| Formula | Symmetry | Case | Method | Remark | Result | observed |
|---|---|---|---|---|---|---|
| cubic BaZrO3 | - | +2.4% uniaxial strain along [001], other dimensions held | PBEsol | - | E(ε) − E(0) 7.446 meV atom⁻¹; uniaxial stress (+ tensile, − compressive) 6.800 GPa | - |
| ZrN | P6_3/mmc | - | PET-MAD-S 1.6 (machine-learned potential) | - | atomic volume 12.0 Å³ per atom | ZrN (Fm-3m): volume = 11.99 Å³/atom (diffraction) |
| Sc3GaN4 | C2/m | - | PBEsol | - | crystallographic density D_x 5.028 g/cm³; average nearest-neighbor distance ⟨d_NN⟩ 2.184 Å; a-axis length 10.29 Å; unit cell dimension b 3.121 Å; unit-cell edge length c 5.427 Å; lattice angle β of the conventional cell 99.01 deg | - |
| PbSnC2 | P3m1 | - | PBEsol | doubtful | polycrystalline shear modulus in the Voigt-Reuss-Hill approximation 71.19 GPa; E_Hill 177.0 GPa; C11 217.1 GPa; C12 79.43 GPa; C13 48.10 GPa; C33 249.1 GPa | - |
| Pt3Ni3Sn2 | P-4m2 | - | vdW-DF-C09 | - | calculated band gap 0.00 eV | - |
| Mo6IrAu | Pm-3 | +3% biaxial strain in the (110) plane, other dimensions held | PBE | - | electronic density of states near the Fermi level (within about 0.2 eV) 1.138 states/eV per atom; E(ε) − E(0) 45.14 meV atom⁻¹; mean in-plane stress (negative in compression) 14.02 GPa | - |
| SrCaZrTiO6 | I-4 | -2% uniaxial strain along [100] | PBEsol | - | calculated band gap 2.87 eV | - |
| CuBr-V | - | - | HSE06 | - | calculated band gap 1.77 eV | CuBr (F-43m): band gap = 3.07 eV (1.6 K) |